cubic Bi-Pt compound Bi2Pt (Fm-3m, #225) was studied in PET-OMAD-S (machine-learned potential) (remark: without LO-TO splitting), where its highest zone-center phonon equals 97 cm⁻¹. KMg4SbBi2 (P4/mmm) (+0.8% uniaxial strain along [001]) was studied in WC, where its energy relative to the unstrained cell equals 0.226 meV/atom and its uniaxial stress, positive in tension equals 0.284 GPa. Within DFT-r2SCAN, rhombohedral lanthanum aluminum gallium oxide La2AlGaO6 (R-3, #148) is found to have an electron effective mass of 1.20 electron masses. Cu4S3O (I-42m) was studied in DFT-r2SCAN, where its density equals 4.829 g/cm³, its mean distance to the nearest neighbour equals 2.101 Å, its lattice constant a equals 4.642 Å, its lattice constant c equals 11.69 Å, its mean distance from O to its 4 nearest neighbours equals 2.018 Å and its mean distance from S to its 4 nearest neighbours equals 2.265 Å. trigonal Sn2SiC (P3m1, #156) (uniaxial ε_[0001] = +2%, ε⊥ = 0) was studied in PET-OMat-S (machine-learned potential) (remark: without LO-TO splitting), where its highest zone-center phonon equals 476 cm⁻¹. hexagonal tungsten boride WB4 (P6_3/mmc, #194) was studied in DFT-r2SCAN, where its volume equals 8.3 Å³ per atom. monoclinic Hg3ZnSe3Te (Pm, #6) was studied in DFT-PBEsol, where its bulk modulus equals 51 GPa. wurtzite-stannite Cu2ZnSiS4 (+2.25% strain applied along the [001] axis) was studied in DFT-r2SCAN, where its longest distance from Zn to its first shell of neighbours equals 2.369 Å and its mean transverse strain equals -0.540 %. orthorhombic Ag3VS2Se2 (Cmm2, #35) was studied in DFT-r2SCAN, where its density equals 4.442 g/cm³, its mean distance to the nearest neighbour equals 2.365 Å, its lattice constant a equals 8.316 Å, its lattice constant b equals 8.840 Å, its lattice constant c equals 6.067 Å and its mean distance from the Ag site to its 4 nearest neighbours equals 2.541 Å. Within rMS-RPBEl, orthorhombic Cs2SeF2BrCl3 (Fmm2, #42) is found to have a volume of 36.8 Å³ per atom. Within AM05, monoclinic calcium tungsten oxide Ca3WO6 (P2_1/c, #14) is found to have a calculated band gap of 3.26 eV. In the lab, it shows a band gap of 3.6 eV (powder, diffuse reflectance). Within DFT-PBEsol, Ni4Zn3Al (I4/mmm) (at 5 GPa) is found to have a volume of 11.2 Å³ per atom. monoclinic Hg2OS (Cm, #8) was studied in DFT (LDA) (remark: doubtful: it includes the strain energy of another functional's geometry), where its formation energy equals -0.31 eV per atom. tetragonal Mg-Sc compound Mg5Sc3 (I4/mmm, #139) was studied in DFT-PBEsol, where its calculated band gap equals 0.00 eV. Within DFT-r2SCAN, triclinic AlPS2TeSe (P1, #1) (superlattice with a 1 + 1 repeat) is found to have a calculated band gap of 1.43 eV. rhombohedral tin sulfide SnS2 (R-3m, #166) (+4.5% strain applied along the [1-100] axis) was studied in r2SCAN+D3(BJ), where its mean transverse strain equals -1.171 %. Within GW (G0W0 from r2SCAN), Na4KI5 (Immm) is found to have a calculated smallest direct gap of 5.915 eV. Within DFT-r2SCAN, InGa4P2As3 (R3m) (+2.4% biaxial strain in the (0001) plane) is found to have a lowest optical phonon at the zone centre (negative if imaginary) of 43.93 cm⁻¹. Zr4Ag4Al3Ga (Imm2) was studied in SevenNet-l3i5 (machine-learned potential), where its bulk modulus equals 106 GPa. Within SevenNet-0+D3(BJ) (machine-learned potential), Rb2CaMgF6 (Fm-3m) (at 1.5 GPa) is found to have a lowest optical phonon at the zone centre (negative if imaginary) of 72.22 cm⁻¹. Within DFT-PBEsol, orthorhombic potassium lithium oxide K3LiO2 (Ibam, #72) is found to have a formation energy of -1.18 eV per atom. Within AM05, monoclinic silver strontium oxide Ag2SrO2 (C2/c, #15) is found to have a volume of 17.1 Å³ per atom. tetragonal zinc thallium selenide ZnTl2Se4 (I-42m, #121) was studied in PET-MAD-S 1.6 (machine-learned potential), where its elastic constant C44 equals 25.13 GPa, its Poisson's ratio (Hill average) equals 0.275, its longitudinal speed of sound in a polycrystal equals 2.868 km/s, its transverse speed of sound in a polycrystal equals 1.598 km/s and its elastic Debye temperature equals 173.2 K. cubic Zr-Pt-Cu-Al compound ZrPtCuAl (F-43m, #216) was studied in MACE-MPA-0 (machine-learned potential), where its volume equals 16.2 Å³ per atom.